Simulation summary

crystal & space group & observed & functional & remark & highest zone-center phonon frequency [cm⁻¹] \\
\hline
perovskite O₃TiY & #62 & highest zone-centre phonon = 650 cm⁻¹ (single crystal, 80 K, polarized Raman scattering) & HSEsol & without LO-TO splitting & 685 \\